* TiGeO4 (I-4m2): PBEsol (remark: doubtful: two programs disagree under PBEsol) ε(0) 17.2
* ferroelectric LiNbO$_3$, biaxially strained by -2% in the (0001) plane: HSE06 computed E$_{gap}$ 5.04 eV; vs measured: unstrained LiNbO3 (R3c): band gap = 3.97 eV (optical absorption edge)
* AgZnAsS4 (I-4): r2SCAN ε(0) 9.5
* monoclinic H$_2$CdO$_2$, biaxially strained by +3% in the (001) plane, cell otherwise fixed: revPBE0 computed direct band gap 4.354 eV
* ScGa$_2$AlN$_4$ (P2/m, No. 10): PET-OMAD-S (machine-learned potential) V/N 9.6 Å^3/atom
* TiMnTe$_4$ (P$\bar{3}$m1, No. 164): HSE06 magnetic moment per atom 0.52 μB per atom
* B$_5$NAs$_4$ (Imm2, No. 44): GFN1-xTB (tight binding) V/N 11.5 Å^3/atom
* Ti$_2$PtNiGe$_2$ (R3m, No. 160), uniaxial [0001] strain of -1%: HSE06 computed direct band gap 1.695 eV
* SrPdAg4 (P-6m2): HSE06 formation energy from the elements -0.30 eV atom⁻¹
* AlB2-type BaGa$_2$: r2SCAN+SOC formation energy from the elements -0.58 eV atom⁻¹
* Ti3GaN2 (P63/mmc): r2SCAN ab-plane electron-phonon resistivity at 300 K 82.75 uOhm cm, phonon-limited electrical resistivity ρ$_c$ at 300 K 87.89 uOhm cm, electron-phonon coupling constant λ 0.635, mean free path of electrons at 300 K 2.612 nm
* MgRh$_2$Al (P4/mmm, No. 123): r2SCAN+rVV10 density of states within about 0.2 eV of the Fermi energy 0.274 states/eV per atom, ⟨v$_F$⟩ 7.842 10⁵ m/s, Drude plasma energy ħω_p averaged over directions 6.151 eV, ω$_p$ (basal plane) 6.269 eV, unscreened plasma frequency along c 5.910 eV, (ρλ)_avg over directions 11.55 10⁻¹⁶ Ω m²
* TiPtNi2 (P4/mmm): HSE06 formation energy from the elements -0.66 eV atom⁻¹
* Ag$_2$In (Cmcm, No. 63), biaxially strained by +0.75% in the (001) plane: r2SCAN (remark: doubtful: the k-mesh, or the interpolation on it, may be too coarse) lowest optical-branch frequency at the BZ center (negative for an imaginary mode) 62.65 1/cm
* CdBiSbF$_8$ (Cm, No. 8), in the unit cell of MgBiSbF$_8$: rVV10 lowest optical-branch frequency at the BZ center (negative for an imaginary mode) 42.35 1/cm
* CaNi$_2$Si (P6$_3$/mmc, No. 194): SCAN formation energy from the elements -0.55 eV atom⁻¹
* BaSeBr (Immm, No. 71), uniaxial [010] strain of -1.5%: SevenNet-0 (machine-learned potential) strain energy 0.495 meV/atom, uniaxial stress (tension positive) -0.284 GPa
* Zr$_2$AgCu (P4mm, No. 99), in the unit cell of Ti$_2$AgCu: PBEsol room-temperature resistivity 12.4 uOhm cm
* AgBiF$_4$ (P4/mmm, No. 123): PET-OMAD-S (machine-learned potential) bulk elastic modulus 78 GPa
* Ru$_2$Si$_3$ (I4/mmm, No. 139): PBEsol+SOC density of states within about 0.2 eV of the Fermi energy 0.759 states/eV per atom, maximum spin magnetic moment on a single atom 0.328 μ_B, maximum on-site orbital magnetic moment (absolute value) 0.009 μ_B
* Na$_3$As (Pm$\bar{3}$m, No. 221): HSE06 computed direct band gap 1.035 eV, orientationally averaged effective hole mass (harmonic average) 1.197 m_e
* HfAu$_4$ (I4/m, No. 87), +1% axial strain along [001] at fixed cross-section: PET-OMat-S (machine-learned potential) (remark: without LO-TO splitting) highest Γ-point phonon frequency 127 1/cm
* delafossite LaCuO2 (R-3m), +2% uniaxial strain along [11-20]: r2SCAN strain energy 2.630 meV/atom, uniaxial stress (tension positive) 2.325 GPa
* ZrN (P$\bar{6}$2m, No. 189): LDA formation energy from the elements -1.83 eV atom⁻¹; vs measured: ZrN (Fm-3m): formation enthalpy = -87 kcal/mol (298 K)
* Ti$_3$PtSe$_8$ (P$\bar{3}$m1, No. 164): LDA (remark: doubtful: it includes the strain energy of another functional's geometry) formation energy from the elements -0.93 eV atom⁻¹
* ZrSi2-type HfGe$_2$, biaxially strained by -1.5% in the (010) plane: r2SCAN lattice parameter a 3.727 Å, cell parameter along the b axis 15.23 Å, lattice constant c 3.698 Å, ρ$_{calc}$ 10.24 g/cm3, mean nearest-neighbor separation 2.639 Å, shortest Ge–X distance (X in the first shell) 2.564 Å; vs measured: HfGe2 (Cmcm): a = 3.793 Å (polycrystal, powder X-ray diffraction, on the paper's own axes)
* TiSnS$_4$ (P3m1, No. 156), biaxially strained by -3% in the (0001) plane: r2SCAN+D3(BJ) strain perpendicular to the (0001) plane 1.625 %
* In$_2$GeS (R$\bar{3}$m, No. 166): PET-MAD-S 1.6 (machine-learned potential) formation energy from the elements -0.19 eV atom⁻¹
* YAgS$_2$ (P$\bar{4}$2$_1$m, No. 113), in the unit cell of YAgSe$_2$: HSE06 computed direct band gap 2.225 eV
* Sc$_3$SbS$_3$ (Cm, No. 8): HSE06 V/N 32.4 Å^3/atom
* GePb2C2Sn (P3m1): HSE06 density of states within about 0.2 eV of the Fermi energy 0.305 states/eV per atom
* CoAuCu (P3m1, No. 156), biaxially strained by +1% in the (11$\bar{2}$0) plane: EAM (force field) lowest optical-branch frequency at the BZ center (negative for an imaginary mode) 66.54 1/cm